Simulation summary

tetragonal YScSb in No. 129 by HSE06 => mean atomic volume 25.4 Å³/atom
tetragonal CGe$_2$Pb$_5$ in No. 121 by PBEsol => mean atomic volume 29.7 Å³/atom
L10 VPt, [001] axis strained uniaxially by -2% by MEAM (force field) => mean atomic volume 13.7 Å³/atom [measured: unstrained VPt (P4/mmm): volume = 14.08 Å³/atom (diffraction)]
TiNbAl2 in Fm-3m by PBEsol => mean atomic volume 16.0 Å³/atom